First-principles data

Measurements on unstrained MnGeO3 (R-3) find an ordered moment of 4.6 μB (for Mn, 4.2 K, time-of-flight neutron powder diffraction). DFT-PBEsol predicts that ilmenite-type MnGeO3 in R-3 (+1.6% biaxial strain in the (0001) plane) has a largest spin moment on one atom of 4.392 μB, an energy relative to the unstrained cell of 5.613 meV/atom and a mean in-plane stress, positive in tension of 5.625 GPa.